Simulation summary

With OFR2, we obtain for Ge6Si5C5 in Cm, #8 (remark: doubtful: it includes the strain energy of another functional's geometry) a ΔEf of 0.5 eV/atom.

As measured, V3B4 (Immm) has a = 2.986, b = 3.03, c = 13.18 Å (diffraction, on the paper's own axes). As measured, V3B4 (orthorhombic, Immm) at ambient pressure has a density of 5.43 g/cm³ (theoretical (X-ray) density). Calculations on V3B4 in Immm, #71 (P = 6 GPa) with DFT (r2SCAN) yield a unit-cell edge length a of 2.952 Å, a b lattice parameter of 3.005 Å, a cell length c of 13.09 Å, a density ρ of 5.611 g/cm^3, a mean nearest-neighbour distance of 1.940 Å and a shortest B–X distance (X in the first shell) of 1.715 Å.